Computed values

| crystal | space group | case | functional | remark | result | experiment |
|---|---|---|---|---|---|---|
| Cu₂SnCl₆ | - | Au(Cu) in a sheet, 1 of 8 replaced | HSE12s | - | valence band maximum below the vacuum level 7.43 eV | - |
| ScPb₂BiO₆ (0 1 0) | P2₁/c | film thickness 5.8 Å | r2SCAN+rVV10 | - | valence band maximum below the vacuum level 5.47 eV | - |
| Ag₂HPO₄ | P3₁12 | Li(Ag) (5-fold site), 1 of 6 replaced | r2SCAN | - | lattice parameter a 6.395 Å; unit-cell edge length c 8.583 Å; avg. dopant–NN distance (2 neighbors) 1.975 Å; relative change in mean atomic volume -3.130 % | - |
| Au₅Ag₄Al (1 1 0) | P4/mmm | film thickness 8.3 Å | r2SCAN | - | work function 4.61 eV | - |
| Sr₃Ti₂AlO₉ | P3̄m1 | V(O)⁰ (next to 1 Al and 1 Ti), cell size N_atoms = 45 | r2SCAN+rVV10 | - | N(E) within ~0.4 eV of E_F 0.259 states/eV per atom | - |
| Sb₆S₄Te₅ | C2/m | 2D form, 1L nanosheet | rVV10 | - | electron affinity (EA) 4.98 eV | - |
| Ga6AlAs7 | R3 | neutral As vacancy (site 3 of 3), 42-atom cell, from the pure elements | r2SCAN | - | E_f 3.90 eV | - |
| Na₂US₃ (0 1 0) | C2/m | film thickness 5.9 Å | r2SCAN | doubtful | valence band maximum below the vacuum level 3.65 eV | - |
| Zr₃TiNi₄In₂Sb₂ | C2 | - | PET-OMat-S (machine-learned potential) | - | polycrystalline shear wave velocity 2.979 km/s; Debye characteristic temperature from elastic data 370.3 K | - |
| BaAu3Ge | P4/nmm | In substituting for Au (site 1 of 3), 16.7% In | rVV10 | - | N(E) within ~0.4 eV of E_F 0.442 states/eV per atom | - |
| TaMoSi₂C₄ (112̄0) | P3m1 | film thickness 7.8 Å | PBEsol | - | N(E) within ~0.2 eV of E_F 0.373 states/eV per atom | - |
| ScPtGaAl (0 1 0) | Cmc2₁ | film thickness 9.7 Å | r2SCAN+SOC | - | work function 3.48 eV | - |
| rhombohedral LaGaO₃ | R3̄c | Nd(La), 1 of 6 replaced | HISS | doubtful | calculated largest spacing between adjacent energy levels near the Fermi level 6.486 eV | undoped LaGaO3 (Pnma): band gap 4.4 eV |
| Mo3Ir | Pm-3n | Ti substituting for Mo, 1 in 24 | HISS | - | N(E) within ~0.4 eV of E_F 0.742 states/eV per atom | - |
| ordered Pt₃Si₀.₂₅Ge₀.₇₅ | P4̄2m | - | PBEsol | doubtful: the cell and its end members may not have kept one structure | mixing energy relative to Pt₃Ge and Pt₃Si in the I4/mcm structure 2.739 meV/atom | - |
| ordered In₀.₅Al₀.₅Te (112̄0) | R3m | film thickness 10.1 Å | LDA | - | calculated bandgap 0.35 eV | - |
| ordered SrSe₀.₈Te₀.₂ (1 0 0) | I4/m | film thickness 5.0 Å | HSE12s+SOC | - | electron affinity (EA) 1.86 eV | - |
| Mg₂MnBr₆ | P3̄1m | - | PBEsol+DMFT | - | largest lasting magnetic moment of any d shell in the paramagnetic regime 4.867 μB; highest instantaneous on-site magnetic moment of the d electrons 4.880 μB | - |
| ordered Hf₀.₂₅Zr₀.₇₅S₂ | R3̄m | 2D form, 1L nanosheet | HSE06+D3 | - | electron affinity (EA) 5.08 eV | - |
| Pt4SeS3O16 | Imm2 | - | r2SCAN | - | effective mass of electrons 0.65 m_0 | - |
| K2NiF4-type Ca₂SiO₄ | I4/mmm | Ru(Si), 1 of 5 replaced | r2SCAN+rVV10 | - | substitution energy 6.47 eV | - |
| V5Au | P2/m | - | PBEsol | doubtful: it relaxed to a cell whose proportions differ from the given one's by over 8% | Debye characteristic temperature from elastic data 402.6 K | - |
| TaNbO₅ | C2 | N(O) (site 2 of 6), 5% N-doped | SCAN0 | doubtful | calculated largest spacing between adjacent energy levels near the Fermi level 2.934 eV | - |
| LaRhNiGa2 | P4/nmm | - | HSE06 | - | N(E) within ~0.4 eV of E_F 0.428 states/eV per atom | - |
| In₃Au₄Sb₃Bi₂ | Cm | Sb(In)⁰ (site 1 of 3), cell size N_atoms = 36 | PBEsol | - | N(E) within ~0.4 eV of E_F 0.391 states/eV per atom | - |
| ordered Ta₀.₇₅Nb₀.₂₅C | R3̄m | - | r2SCAN | - | lattice parameter a 3.157 Å; unit-cell edge length c 61.96 Å | - |
| Tl₂CdGeSe₄ | I4̄2m | - | PBEsol | - | E_f -0.40 eV per atom | - |
| Ta₂WMoC₄ (112̄0) | P3m1 | film thickness 7.4 Å | r2SCAN+SOC | doubtful: it includes the strain energy of another functional's geometry | surface energy 3.18 J m-2 | - |
| WMo₃Se₆Te₂ | Pm | Sb(Te) (next to 2 Mo and 1 W), 1 of 4 replaced | rVV10 | - | calculated largest spacing between adjacent energy levels near the Fermi level 0.441 eV; calculated highest occupied to lowest unoccupied eigenvalue gap 0.000 eV | - |
| Ca₃PtPd₂Ni₆ | C2/m | Co(Ni), 1 of 18 replaced | PET-OMat-S (machine-learned potential) | - | substitution energy 0.50 eV | - |
| CsRbCuAuCl₆ | I4̄m2 | - | r2SCAN | - | mixing energy relative to Cs₂CuAuCl₆ and Rb₂CuAuCl₆ in the I4/mmm structure 1.526 meV/atom | - |
| Y₂ZnSn | P1̄ | - | r2SCAN | - | N(E) within ~0.4 eV of E_F 0.819 states/eV per atom | - |